{"formula": "ZrTiPd2Cu2In2", "sg": "P-4m2", "xc": "HSE", "volume [Å³ per atom]": 16.5}
{"formula": "ferroelectric LiTaO3", "sg": "No. 161", "case": "(10-10) biaxial strain, ε = -1.6%", "xc": "PET-MAD-S 1.6 (machine-learned potential)", "volume [Å³ per atom]": 10.2, "experiment": "unstrained LiTaO3 (R3c): volume = 10.57 Å³/atom (293 K, diffraction)"}
{"formula": "Sr2ZnS2F2", "sg": "No. 115", "xc": "DFT-LDA", "volume [Å³ per atom]": 17.8}
{"formula": "Mo2W3N5", "sg": "No. 187", "xc": "r²SCAN", "volume [Å³ per atom]": 10.2}
{"formula": "CaTiSb2", "sg": "No. 160", "xc": "HSE12", "volume [Å³ per atom]": 26.4}
{"formula": "HfPd5", "sg": "No. 65", "xc": "HSE12s", "volume [Å³ per atom]": 15.6}
{"formula": "Ta2CN", "sg": "No. 156", "case": "(0001) biaxial strain, ε = -1%", "xc": "r²SCAN", "volume [Å³ per atom]": 13.3}
{"formula": "RuGa2", "sg": "No. 70", "case": "(001) biaxial strain, ε = +0.75%", "xc": "r²SCAN", "volume [Å³ per atom]": 14.2}